crystal; symmetry; case; method; remark; result; lab value
SrPdZnGe2; I-4m2; neutral Zn-on-Pd antisite, 25-atom cell; GGA-PBEsol; -; density of states within about 0.4 eV of the Fermi level 0.311 states/eV per atom; -
Ga1 Mg3; -; (111) slab, with a thickness of about 12 Å; GGA-PBEsol; doubtful; density of states within about 0.2 eV of the Fermi level 0.419 states/eV per atom; -
Co1 Ga6 Ni2; #164; -; MACE-MPA-0 (machine-learned potential); -; "elastic constant C44 30.32 GPa; Poisson's ratio (Hill average) 0.347; longitudinal speed of sound in a polycrystal 4.443 km/s; transverse speed of sound in a polycrystal 2.150 km/s; elastic Debye temperature 289.0 K"; -
Ba2 Li3 N4 Ta1; #15; -; HSE; -; "lattice constant a 11.22 Å; lattice constant b 5.643 Å; lattice constant c 11.03 Å; density 5.782 g/cm³; mean distance to the nearest neighbour 2.146 Å; β of the conventional cell 118.9 °"; a = 11.294, b = 5.678, c = 11.35 Å (single crystal, 298 K, single-crystal X-ray diffraction, on the paper's own axes)
Ir8 V1; -; (110) slab, film thickness ~11 Å, {100}-oriented with respect to the parent cubic axes; GGA-PBEsol; -; "lattice constant a 3.811 Å; lattice constant b 11.45 Å; mean distance to the nearest neighbour 2.612 Å; height between the outermost atoms 9.326 Å"; -
O1-nickel(IV) oxide; #164; substitutional Co impurity at the Ni site, substituted fraction x = 1/18; PBEsol+SOC; -; "net spin moment of the cell 0.995 μB; largest spin moment on one atom 0.615 μB; largest orbital moment on one atom, in size 0.004 μB"; -
chalcopyrite copper indium ditelluride; -; substitutional Ti impurity at the In site, substituted fraction x = 1/10; GGA-PBEsol; -; substitution energy 0.2 eV; -
LaZnSi; Cmcm; -; GGA-PBEsol; -; bulk modulus 84 GPa; -